Compound  Symmetry  Case  Method  Volume [Å³ per atom]  experiment
high-temperature clinoenstatite (magnesium metasilicate)  C2/c  -  MACE-MPA-0 (machine-learned potential)  10.5  MgSiO3 (Pbca): volume = 10.41 Å³/atom (diffraction)
VTaSe$_{5}$  I4mm  -  PBE  37.9  -
AlGa$_{2}$InO$_{6}$  R3  +0.5% uniaxial deformation along [1$\bar{1}$00]  PBEsol  10.2  -
SnSb$_{2}$S$_{2}$Te$_{2}$  R3m  biaxial ε$_{∥}$ = +2.4%, (0001) plane  rev-vdW-DF2  28.6  -
Ti$_{2}$SiO$_{6}$  C2  -  PBEsol  16.8  -
PdFeAs$_{2}$Se$_{2}$  P2$_{1}$  -  PBEsol  16.7  -
yttrium tantalate  Imm2  -  r²SCAN  21.9  YTaO4 (P2/c): volume = 12.21 Å³/atom (diffraction)
rutile niobium dioxide  -  -  revPBE  12.1  NbO2 (I41/a): volume = 11.68 Å³/atom (diffraction)
Al3InP4  P-43m  +1% biaxial strain in the (001) plane  LDA  21.3  -
CaC2-type barium peroxide  -  -  SCAN  16.5  volume = 16.52 Å³/atom (diffraction)
WZrO$_{5}$  Pmn2$_{1}$  biaxial ε$_{∥}$ = +2.4%, (010) plane  PBEsol  14.9  -
ε-zirconium dihydride  I4/mmm  -  PBE  9.1  volume = 9.09 Å³/atom (diffraction)
HfTi$_{2}$CrN$_{4}$  Pmmm  biaxial ε$_{∥}$ = -2%, (001) plane  MACE-MPA-0 (machine-learned potential)  9.6  -
ZrHfPb$_{2}$O$_{6}$  P4mm  -  PBEsol  14.2  -
Zr$_{5}$Ge$_{3}$  P6$_{3}$/mcm  +1% uniaxial deformation along [0001]  PBEsol  19.4  -
TlBiSSe  P4/mmm  -  PBE  27.6  -
Zr4CoAu  I422  -  PBE  19.8  -
CsCl-type cesium hydride  -  -  PBEsol  25.7  CsH (Fm-3m): volume = 32.40 Å³/atom (diffraction)
K2PdCl4  P4/mmm  -  r²SCAN  29.1  volume = 28.77 Å³/atom (diffraction)
Ni$_{4}$CoSi$_{10}$  R$\bar{3}$m  -0.75% uniaxial deformation along [0001]  GFN1-xTB (tight binding)  14.6  -
Al$_{3}$P$_{2}$As  Pmm2  -  PET-MAD-S 1.6 (machine-learned potential)  21.3  -
Sc<sub>2</sub>V<sub>2</sub>PtCu  No. 123  at 4 GPa  PBEsol  15.5  -
MgCd3O4  Amm2  -  r²SCAN  15.9  -
C15 CaNi2  Fd-3m  at 1.5 GPa  optB88-vdW  15.1  -
TaC  F-43m  -  rev-vdW-DF2  13.9  TaC (Fm-3m): volume = 11.04 Å³/atom (diffraction)
HgO  F-43m  -  PBE  18.7  HgO (Imm2): volume = 16.13 Å³/atom (diffraction)
A15 AuV$_{3}$  -  -  PET-OMat-S (machine-learned potential)  14.5  AuV3 (Pm-3m): volume = 15.57 Å³/atom (diffraction)
Ga2CS  R3m  -  PBE  16.9  -
wurtzite cadmium sulphide  P6$_{3}$mc  at 3 GPa  Stillinger-Weber (force field)  23.7  CdS (P63mc) at ambient pressure: volume = 25.12 Å³/atom (diffraction)
Sn$_{3}$ZrS$_{8}$  R$\bar{3}$m  +1.6% uniaxial deformation along [0001]  r2SCAN+D3(BJ)-ATM  23.6  -
GaIn$_{2}$Cu$_{3}$Se$_{6}$  P$\bar{4}$m2  biaxial ε$_{∥}$ = +1%, (001) plane  revPBE+D3(BJ)  23.5  -
MoSiC$_{2}$  P6$_{3}$mc  biaxial ε$_{∥}$ = +2%, (0001) plane  PBEsol  11.8  -